First-principles data

PBEsol predicts that In3Al3Sb3PAs2 (space group Cm) (at 2 GPa) has an atomic volume of 26.9 Å³/atom.

PET-OMat-S (machine-learned potential) predicts that Al3AsSb2 (space group P3m1) (+1.5% uniaxial strain along [11-20]) has an atomic volume of 28.1 Å³/atom.

r2SCAN gives PdPtGeSi (space group Pm) an atomic volume of 15.6 Å³/atom.

PBEsol predicts that orthorhombic perovskite LaScO3 (+4.5% uniaxial strain along [100]) has an atomic volume of 13.3 Å³/atom. In the lab, unstrained LaScO3 (Pnma) shows a volume of 13.31 Å³/atom (diffraction).

RPBE+D3 predicts that Se (space group P3121) (remark: doubtful: it relaxed to a cell whose proportions differ from the given one's by over 8%) has an atomic volume of 27.8 Å³/atom. As measured, Se (P3121) has a volume of 26.10 Å³/atom (diffraction).

MACE-MPA-0 (machine-learned potential) predicts that KMo2O4 (space group Fd-3m) (remark: not the ground state) has an atomic volume of 15.7 Å³/atom.

RPBE predicts that PdNiAg2 (space group Pmmm) (+1.6% biaxial strain in the (010) plane) has an atomic volume of 16.1 Å³/atom.

PET-OMat-S (machine-learned potential) gives Ir3Co7 (space group P3m1) (+1% biaxial strain in the (0001) plane) an atomic volume of 12.4 Å³/atom.

LDA predicts that wurtzite BeTe (+0.75% uniaxial strain along [11-20]) has an atomic volume of 21.5 Å³/atom.

PBE predicts that In2Ga3AlSb6 (space group P3m1) has an atomic volume of 32.2 Å³/atom.

PET-MAD-S 1.6 (machine-learned potential) gives Hf4Al2CN (space group P-3m1) (+1% biaxial strain in the (0001) plane) an atomic volume of 16.2 Å³/atom.

PBE predicts that InY2AlN4 (space group P-4m2) (-0.5% uniaxial strain along [100]) has an atomic volume of 15.2 Å³/atom.

rev-vdW-DF2 predicts that InN (space group P63/mmc) has an atomic volume of 13.5 Å³/atom. Experiment gives InN (P63mc) a volume of 15.39 Å³/atom (diffraction).

PBE gives Pd an atomic volume of 15.3 Å³/atom. In experiments on Pd (Fm-3m), the volume is 14.71 Å³/atom (diffraction).

r2SCAN predicts that LiCuTi4S8 (space group F-43m) (-1% uniaxial strain along [111]) has an atomic volume of 18.0 Å³/atom.

LDA predicts that AgGaSSe (space group R3m) has an atomic volume of 21.1 Å³/atom.

PBEsol gives BZrN2Cl (space group I-4m2) an atomic volume of 13.5 Å³/atom.

PBEsol gives BaCaPb2O6 (space group P4/mmm) an atomic volume of 15.3 Å³/atom.

MACE-MPA-0 (machine-learned potential) gives CrCuSeTe (space group P3m1) an atomic volume of 19.9 Å³/atom.

PBEsol gives In2Al5 (space group C2/m) an atomic volume of 19.4 Å³/atom.

PBE gives Cu6SeTe5 (space group P3m1) (at 1.5 GPa) an atomic volume of 23.4 Å³/atom.

rev-vdW-DF2 predicts that TaMoSn2S8 (space group Pmm2) (+0.5% biaxial strain in the (010) plane) (remark: doubtful: it relaxed to a cell whose proportions differ from the given one's by over 8%) has an atomic volume of 21.9 Å³/atom.

SevenNet-l3i5 (machine-learned potential) gives Fe4Co3Ni (space group Pmm2) (+2% biaxial strain in the (010) plane) an atomic volume of 11.5 Å³/atom.

r2SCAN gives BiAlO3 (space group R32) an atomic volume of 12.2 Å³/atom.

PBE+D3(BJ) predicts that InSbI6 (space group R3) has an atomic volume of 39.4 Å³/atom.

PBEsol+U predicts that HfZr2TiS8 (space group P-4m2) has an atomic volume of 19.5 Å³/atom.

PBE gives SnSiO4 (space group C2) an atomic volume of 18.8 Å³/atom.

SevenNet-0 (machine-learned potential) gives K2NaGaCl6 (space group Fm-3m) an atomic volume of 27.0 Å³/atom.

PBE gives YNi4Al (space group P-6m2) (+1% biaxial strain in the (10-10) plane) an atomic volume of 14.5 Å³/atom.

PBE gives Ta6CN2 (space group P312) (+0.8% biaxial strain in the (10-10) plane) an atomic volume of 13.8 Å³/atom.

SevenNet-l3i5 (machine-learned potential) gives infinite-layer CaCoO2 (space group P4/mmm) (-1.6% uniaxial strain along [100]) an atomic volume of 12.2 Å³/atom.

PET-MAD-S 1.6 (machine-learned potential) gives Sn3SiGe4 (space group P3m1) (+0.5% biaxial strain in the (0001) plane) an atomic volume of 27.4 Å³/atom.